Computed values

At the r²SCAN level, Nb4Hf (C2/m) (at the lattice parameters of TiNb4) shows an average nearest-neighbor distance of 2.800 angstrom and a mean bond length between the Hf site and its 14 nearest neighbours of 3.042 angstrom. According to GGA-PBEsol, ScCa3NSb2 (Immm) ([010] axis strained uniaxially by +1%) has a cell volume per atom of 23.8 Å^3/atom. According to LDA, CuPtBa2 (R3m) (-2.25% (0001) biaxial strain) has a computed band gap E_g of 0.00 eV. At the PET-MAD-S 1.6 (machine-learned potential) level, Zn3Hg5Se4Te4 (Cm) (Cm order with 58% unlike pairs) shows a cell volume per atom of 29.8 Å^3/atom. According to rMS-RPBEl, Sc3TiPd4 (I4/mmm) (+2% biaxial strain in the (001) plane) has a computed band gap E_g of 0.00 eV. At the r²SCAN level, In3YLa2Te6 (C2/m) (remark: doubtful) shows an electron band mass of 0.65 m₀. According to r²SCAN, CaP2GeO6 (R-3) (remark: doubtful: the cell's symmetry or starting geometry may have kept it from a lower structure) has a cell volume per atom of 13.7 Å^3/atom. According to SevenNet-l3i5 (machine-learned potential), MgSiSe3 (C2/c) has a cell volume per atom of 24.4 Å^3/atom. At the r²SCAN level, cubic SrTiO3 (Pm-3m) (+1.5% shear strain between [001] and [110]) shows a computed band gap E_g of 2.22 eV. In the lab, unstrained SrTiO3 (perovskite, Pm-3m) shows a band gap of 3.25 eV (ellipsometry). According to MGGAC, Sr2OTe (P4/nmm) (at p = 2 GPa) has an absorption edge at α = 10 μm⁻¹ of 3.843 eV, a reflectance (589 nm) of 14.25 %, an index of refraction at 589 nm of 2.213, an extinction coefficient κ (λ = 589 nm) of 0.000, an index of refraction at 193 nm of 2.465 and an extinction coefficient κ (λ = 193 nm) of 1.266. At the GGA-PBEsol level, AuNaTeSe2 (C2/c) shows a calculated density of 6.473 g/cm^3, an average nearest-neighbor distance of 2.595 angstrom, a length of lattice vector a of 6.552 angstrom, a cell length b of 10.61 angstrom, a lattice constant c of 7.555 angstrom and a conventional unit cell angle β of 98.93 °. According to MS0, beta-acetonitrile (C2H3N) ([010] axis strained uniaxially by +3%) has a computed smallest direct gap of 7.379 eV.